Simulation summary

[PET-OMat-S (machine-learned potential)] Ge1 Si1 Sn1 in #8, (100) biaxial strain, ε = +1.6%: V/N = 27 A^3/atom
[PET-OMat-S+D3(BJ) (machine-learned potential)] marcasite-type ruthenium diantimonide in #58, (001) biaxial strain, ε = -2%: V/N = 20 A^3/atom [observed: unstrained RuSb2 (Pnnm): volume 21.05 Å³/atom (diffraction)]
[PBEsol] Ga1 N4 Sc1 Y2 in #160: minimum optical phonon frequency ω_min at the Γ point (imaginary modes negative) = 77.29 1/cm, average ε_∞ = 10.51
[r²SCAN] As1 Ga3 P2 in #44, uniaxial [001] strain of -1.2%: V/N = 21 A^3/atom
[r²SCAN] FeCoPdNi in Pmmm: net magnetization = 1.5 μB per atom [observed: FeCoPdNi (alloy, Fm-3m): saturation moment per atom 1.453 μB (50 K, isothermal magnetization)]
[SevenNet-l3i5 (machine-learned potential)] Al1 Ga2 In1 O6 in #8: bulk modulus = 139 GPa
[PBEsol] GdYTe2 in P-6m2, +2.4% biaxial strain in the (11-20) plane, other dimensions held: Fermi velocity averaged over the Fermi surface = 1.435 10⁵ m/s, highest spin magnetic moment among all atomic sites = 6.979 μ_B, E_strain = 15.46 meV atom⁻¹, average of the two in-plane principal stresses (tension taken as positive) = 3.385 GPa
[MACE-MPA-0 (machine-learned potential)] Pt1 Zn2 in #225: E_f = -0.4 eV per atom